How well do first-principles methods describe Li3RuO4 (P2/c)?

Volume
- measured: 8.96 Å³/atom (293 K, diffraction)
- calculated, r2SCAN+rVV10: 8.75 Å³/atom
- calculated, DFT (PBE): 9.19 Å³/atom
- calculated, DFT (r2SCAN): 8.87 Å³/atom